First-principles data

| Compound | Space group | System | Functional | Remark | Result | lab value |
|---|---|---|---|---|---|---|
| SnGe | F-43m | +3% biaxial strain in the (001) plane | HSE06 | - | energy relative to the unstrained structure 14.57 meV per atom; mean in-plane stress (negative in compression) 2.632 GPa | - |
| cubic TiWZn4 | F-43m | - | r2SCAN | - | density of states within about 0.2 eV of the Fermi energy 0.429 states/eV per atom | - |
| orthorhombic NiIr3Co4 | C222 | - | PBEsol | - | average volume per atom 11.8 A^3/atom | - |
| rhombohedral Re4S4Te3Se | R3m | +0.5% biaxial strain in the (0001) plane | LDA | - | density of states within about 0.4 eV of the Fermi energy 0.177 states/eV per atom; energy relative to the unstrained structure 0.528 meV per atom; mean in-plane stress (negative in compression) 0.933 GPa | - |
| RbAgAsCl6 | C2 | - | optB88-vdW | doubtful: the average over energy may be far from the value at the Fermi level itself, and can even change the other way | density of states within about 0.2 eV of the Fermi energy 0.549 states/eV per atom | - |
| tetragonal WIr2In | P4/mmm | - | PBEsol | - | average volume per atom 15.6 A^3/atom | - |
| tetragonal InHfIr2 | I4/mmm | - | r2SCAN | - | average volume per atom 16.9 A^3/atom | - |
| hexagonal AuRh3 | P-6m2 | - | HSE06 | - | density of states within about 0.2 eV of the Fermi energy 1.174 states/eV per atom; average Fermi velocity 3.828 10⁵ m/s | - |
| rhombohedral niobium disulphide | R-3m | -1% biaxial strain in the (0001) plane | GFN1-xTB (tight binding) | without LO-TO splitting | highest optical phonon frequency at Γ 364 cm-1 | unstrained NbS2 (3-layer polytype, R3m): highest zone-centre phonon 450 cm⁻¹ (Raman spectroscopy) |
| NbMo3 | Immm | - | HSE06 | - | average volume per atom 15.9 A^3/atom | - |
| RbMgSbCl6 | P312 | - | r²SCAN-L | - | computed lowest direct bandgap 3.654 eV | - |
| rhombohedral PbAlBHfSe6 | R3 | - | PBEsol | doubtful | mean electronic dielectric constant ε∞ 10.38; mean long-wavelength refractive index 3.221 | - |